Simulation summary

Q: What does PBE+U give for BaV2O5 (C2)?
A: The V/N is 12.8 Å³/atom.

Q: What does rigid-ion Morse (force field) give for Al2O3 (R-3) (-3% biaxial strain in the (0001) plane)?
A: The V/N is 8.3 Å³/atom.
Experimentally, unstrained Al2O3 (R-3c) has a volume of 8.49 Å³/atom (298 K, diffraction).